Li5Cu in P4/mmm was studied in DFT-r2SCAN, where its density equals 1.553 g/cm³, its mean distance to the nearest neighbour equals 2.736 Å, its lattice constant a equals 2.878 Å, its lattice constant c equals 12.68 Å and its mean distance from the Li site to its 12 nearest neighbours equals 2.970 Å.
Zn4S3Se in I4/mmm was studied in DFT-r2SCAN, where its density equals 5.374 g/cm³, its mean distance to the nearest neighbour equals 2.529 Å, its lattice constant a equals 5.132 Å, its lattice constant c equals 10.24 Å and its mean distance from the Zn site to its 6 nearest neighbours equals 2.565 Å.
Experiment gives InP (cubic, F-43m) a density of 4.79 g/cm³. indium phosphide in P4/nmm was studied in r2SCAN+D3(BJ), where its density equals 5.484 g/cm³, its mean distance to the nearest neighbour equals 2.664 Å, its lattice constant a equals 4.525 Å, its lattice constant c equals 4.312 Å and its mean distance from the P site to its 4 nearest neighbours equals 2.664 Å.
Within DFT-r2SCAN, CoRuMgSi in F-43m is found to have a density of 7.204 g/cm³, a mean distance to the nearest neighbour of 2.515 Å, a lattice constant a of 5.807 Å and a mean distance from the Co site to its 8 nearest neighbours of 2.515 Å.
MgCuCd2Se4 in I-42m was studied in DFT-r2SCAN, where its density equals 5.029 g/cm³, its mean distance to the nearest neighbour equals 2.487 Å, its lattice constant a equals 5.940 Å, its lattice constant c equals 11.76 Å and its mean distance from Cd to its 4 nearest neighbours equals 2.640 Å.
Experiment gives WRh3 (P63/mmc) a = 5.453, c = 4.35 Å (diffraction). WRh3 in P63/mmc was studied in DFT-r2SCAN, where its density equals 14.56 g/cm³, its mean distance to the nearest neighbour equals 2.682 Å, its lattice constant a equals 5.465 Å, its lattice constant c equals 4.342 Å and its mean distance from Rh to its 12 nearest neighbours equals 2.708 Å.
Within DFT-r2SCAN, InZrHf2 in P4/mmm is found to have a density of 10.44 g/cm³, a mean distance to the nearest neighbour of 3.135 Å, a lattice constant a of 3.135 Å, a lattice constant c of 9.111 Å and a mean distance from the Hf site to its 12 nearest neighbours of 3.164 Å.
Within DFT-r2SCAN, YScSeS in Pm is found to have a density of 4.855 g/cm³, a mean distance to the nearest neighbour of 2.659 Å, a lattice constant a of 6.610 Å, a lattice constant b of 3.796 Å, a lattice constant c of 7.034 Å and a β of the conventional cell of 108.4 °.
As measured, ZrSiO4 (I41/a) has a density of 5.19 g/cm³ (scheelite type) and a = 4.73, c = 10.48 Å (scheelite-type, high-pressure phase). reidite (zirconium silicate) was studied in DFT-r2SCAN, where its density equals 5.147 g/cm³, its mean distance to the nearest neighbour equals 1.732 Å, its lattice constant a equals 4.739 Å, its lattice constant c equals 10.53 Å and its mean distance from the Si site to its 4 nearest neighbours equals 1.649 Å.
W3Al4 in I4/mmm was studied in DFT-PBEsol, where its density equals 10.31 g/cm³, its mean distance to the nearest neighbour equals 2.688 Å, its lattice constant a equals 3.217 Å, its lattice constant c equals 20.52 Å and its mean distance from the Al site to its first shell of neighbours equals 2.836 Å.
Within DFT-r2SCAN, Re2WTaP4 in Fmm2 is found to have a density of 12.33 g/cm³, a mean distance to the nearest neighbour of 2.448 Å, a lattice constant a of 6.352 Å, a lattice constant b of 6.487 Å, a lattice constant c of 11.25 Å and a mean distance from the Re site to its 6 nearest neighbours of 2.451 Å.
Rh4Zr4As3P in P-43m was studied in DFT-r2SCAN, where its density equals 7.762 g/cm³, its mean distance to the nearest neighbour equals 2.608 Å, its lattice constant a equals 6.045 Å, its mean distance from As to its 4 nearest neighbours equals 2.627 Å and its mean distance from P to its 4 nearest neighbours equals 2.588 Å.
AlAsSiO in P4/nmm was studied in DFT-r2SCAN, where its density equals 3.761 g/cm³, its mean distance to the nearest neighbour equals 2.161 Å, its lattice constant a equals 3.461 Å, its lattice constant c equals 10.76 Å and its mean distance from the Al site to its 4 nearest neighbours equals 1.894 Å.
Within DFT-r2SCAN, CuSnBi in F-43m is found to have a density of 8.917 g/cm³, a mean distance to the nearest neighbour of 2.871 Å, a lattice constant a of 6.630 Å and a mean distance from the Cu site to its 8 nearest neighbours of 2.871 Å.
AgPd in P-6m2 was studied in DFT-r2SCAN, where its density equals 11.13 g/cm³, its mean distance to the nearest neighbour equals 2.816 Å, its lattice constant a equals 2.816 Å, its lattice constant c equals 4.653 Å and its shortest distance from Pd to another atom equals 2.816 Å.
Within DFT-r2SCAN, InNaS2 in P-3m1 is found to have a density of 3.977 g/cm³, a mean distance to the nearest neighbour of 2.709 Å, a lattice constant a of 3.796 Å, a lattice constant c of 6.757 Å and a mean distance from the In site to its 6 nearest neighbours of 2.645 Å.
Co3SiAl2 in P4/mmm was studied in DFT-r2SCAN, where its density equals 6.494 g/cm³, its mean distance to the nearest neighbour equals 2.399 Å, its lattice constant a equals 2.795 Å, its lattice constant c equals 8.476 Å and its mean distance from the Si site to its 8 nearest neighbours equals 2.364 Å.
Sc2ZnSSe3 in P1 was studied in DFT-HSE06, where its density equals 3.636 g/cm³, its mean distance to the nearest neighbour equals 2.444 Å, its lattice constant a equals 5.682 Å, its lattice constant b equals 5.783 Å, its lattice constant c equals 7.136 Å and its mean distance from Sc to its 4 nearest neighbours equals 2.541 Å.
AlCuCoIr in F-43m was studied in DFT-r2SCAN, where its density equals 11.26 g/cm³, its mean distance to the nearest neighbour equals 2.539 Å, its lattice constant a equals 5.864 Å and its mean distance from the Co site to its 8 nearest neighbours equals 2.539 Å.
Within DFT-PBEsol, Ti4BO in P2/m is found to have a density of 4.729 g/cm³, a mean distance to the nearest neighbour of 2.114 Å, a lattice constant a of 4.817 Å, a lattice constant b of 2.999 Å, a lattice constant c of 5.314 Å and a β of the conventional cell of 93.22 °.
Within DFT-r2SCAN, Sr3InO in Pm-3m (+1% biaxial strain in the (001) plane) is found to have a density of 4.628 g/cm³, a mean distance to the nearest neighbour of 2.808 Å, a shortest distance from Sr to its first shell of neighbours of 2.559 Å, a longest distance from Sr to its first shell of neighbours of 2.627 Å and a strain normal to the (001) plane of -1.584 %.
Sr4S3O in C2/m was studied in DFT-r2SCAN, where its density equals 3.865 g/cm³, its mean distance to the nearest neighbour equals 2.834 Å, its lattice constant a equals 15.79 Å, its lattice constant b equals 3.999 Å, its lattice constant c equals 6.998 Å and its β of the conventional cell equals 115.9 °.
BiAlBa2O6 in Fm-3m was studied in DFT-PBEsol, where its density equals 7.566 g/cm³, its mean distance to the nearest neighbour equals 2.144 Å, its lattice constant a equals 8.105 Å and its mean distance from the Al site to its 6 nearest neighbours equals 1.943 Å.
Within DFT-r2SCAN, NaTlBa2Br6 in R3 is found to have a density of 4.072 g/cm³, a mean distance to the nearest neighbour of 3.082 Å, a lattice constant a of 8.085 Å, a lattice constant c of 21.21 Å and a mean distance from the Na site to its 6 nearest neighbours of 3.028 Å.